Simulation summary

MgLaNi2P2 [P-3m1] by r²SCAN+rVV10 -> cell volume per atom 16 Å³ per atom
magnesium molybdenum oxide (MgMoO₄) [I4₁/amd] by r²SCAN -> cell volume per atom 13 Å³ per atom; vs measured: MgMoO4 (C2/m): volume 13.23 Å³/atom (293 K, diffraction)
Hg₆SeTe₅ [Pmm2] by r²SCAN -> cell volume per atom 34 Å³ per atom
Ba₃OS₃SeSi [R3m] by LDA -> cell volume per atom 27 Å³ per atom
zirconium tantalum silicide (ZrTaSi) [P6̄2m] by GGA-PBEsol -> cell volume per atom 18 Å³ per atom
Au₄BiIn₂Sb₂Sn₃ [I4̄2m] by HSE06 -> cell volume per atom 26 Å³ per atom
Ba₂H₂Se [I4/mmm], (100)-plane biaxial strain: +0.5% by HSE06 -> cell volume per atom 24 Å³ per atom
ordered Mg₀.₈Zn₀.₂O [Immm], (010)-plane biaxial strain: -2% by r²SCAN -> cell volume per atom 9 Å³ per atom
intermetallic SrHgSn [P6₃mc], under uniaxial strain of +1% in the [0001] direction by PET-MAD-S 1.6 (machine-learned potential) -> cell volume per atom 29 Å³ per atom
FH₂K₃ [I4/mmm] by GGA-PBEsol -> cell volume per atom 21 Å³ per atom
In6N3PAs2 [P31m], at 4 GPa by r²SCAN+D3(BJ)-ATM -> cell volume per atom 20 Å³ per atom
NbTa2Mo [F-43m] by GGA-PBEsol -> cell volume per atom 17 Å³ per atom
intermetallic Ba₄Au [Pm3̄m] by SevenNet-0 (machine-learned potential) -> cell volume per atom 56 Å³ per atom
lead chloride (PbCl₄) [I4̄2m], under an applied pressure of 6 GPa by HSE06+D3 -> cell volume per atom 24 Å³ per atom; vs measured: PbCl4 (C2/c) at ambient pressure: volume 30.40 Å³/atom (150 K, diffraction)
ClLuO₄Sb₂ [P4/mmm] by GGA-PBEsol -> cell volume per atom 15 Å³ per atom
calcium silver zinc silicide (CaAgZnSi₂) [I4̄m2], (001)-plane biaxial strain: +3% by PET-OMat-S (machine-learned potential) -> cell volume per atom 20 Å³ per atom
titanium niobium germanide (Ti₂NbGe₃) [P6̄m2] by r²SCAN -> cell volume per atom 16 Å³ per atom
CdSe₂Sn₂Te [P3m1], (0001)-plane biaxial strain: +1.5% by GGA-PBEsol -> cell volume per atom 27 Å³ per atom
GeHf₂S₄Se₂ [Cm] by LDA -> cell volume per atom 22 Å³ per atom
sodium radium phosphide (Na₄RaP₂) [R3̄m], under uniaxial strain of -1% in the [11̄00] direction by r²SCAN -> cell volume per atom 26 Å³ per atom
intermetallic Al₂MoNi [Cmmm] by MACE-MPA-0 (machine-learned potential) -> cell volume per atom 14 Å³ per atom
aluminum selenide (AlSe) [Fm3̄m] by rev-vdW-DF2 -> cell volume per atom 20 Å³ per atom
intermetallic HfNi₅ [Cmmm] by HSE06 -> cell volume per atom 12 Å³ per atom
ordered BeTe₀.₇₅Se₀.₂₅ [Amm2], (010)-plane biaxial strain: +2% by SCAN+rVV10 -> cell volume per atom 22 Å³ per atom
YGaCO [R-3m], -1.5% uniaxial strain along [1-100] by r²SCAN -> cell volume per atom 14 Å³ per atom
Ge₂NbO₈Sc [I4̄] by rMS-RPBEl -> cell volume per atom 10 Å³ per atom
intermetallic AgAuSn [F4̄3m] by LDA -> cell volume per atom 21 Å³ per atom
intermetallic RhPt₄Al₅ [P4/mmm] by LAK -> cell volume per atom 14 Å³ per atom
L12 Ir₃Zr [Pm3̄m] by LDA -> cell volume per atom 15 Å³ per atom; vs measured: volume 15.29 Å³/atom (diffraction)
AuAgSb4 [P2/m] by PET-OMAD-S (machine-learned potential) -> cell volume per atom 24 Å³ per atom
CLaN₂O₂Sc [P3m1] by SevenNet-l3i5 (machine-learned potential) -> cell volume per atom 14 Å³ per atom
YCuP [P-6m2] by SevenNet-0 (machine-learned potential) -> cell volume per atom 18 Å³ per atom